Simulation summary

K2CoTiO4 [Pmm2], at 12 GPa
functional: PBEsol
remark: doubtful
total magnetic moment per atom: 0.03 μB/atom

orthorhombic AlB3As4 [Imm2]
functional: GFN1-xTB (tight binding)
remark: doubtful: it relaxed to a cell whose proportions differ from the given one's by over 8%
volume per atom: 16.7 Å³/atom

Cu3Au-type TaIr3
functional: PBEsol
volume per atom: 14.6 Å³/atom
experiment: volume 14.70 Å³/atom (diffraction)

orthorhombic ordered Sn0.5Ge0.5O2 [Cmmm]
functional: LDA
volume per atom: 10.5 Å³/atom

Hf3ZrO8 [P-4m2], +1.2% biaxial strain in the (001) plane
functional: PBE
unit-cell parameter a: 3.640 Å
cell parameter along the c axis: 10.44 Å
volumetric mass density: 9.062 g/cm3
nearest-neighbor distance averaged over all atoms: 2.079 Å
shortest Hf–X distance (X in the first shell): 2.077 Å
longest Hf bond length in the first coordination shell: 2.077 Å

rhombohedral PbZn3S4 [R3m]
functional: PBEsol
volumetric mass density: 4.988 g/cm3
nearest-neighbor distance averaged over all atoms: 2.378 Å
unit-cell parameter a: 3.845 Å
cell parameter along the c axis: 41.47 Å
⟨dNN⟩ (Zn site, 4-fold coordination): 2.337 Å

hexagonal MoSSe [P63mc]
functional: PBE
calculated direct band gap: 1.609 eV

monoclinic IrCuAl5 [Cm]
functional: BLYP
remark: doubtful: it includes the strain energy of another functional's geometry
enthalpy of formation: -0.35 eV/atom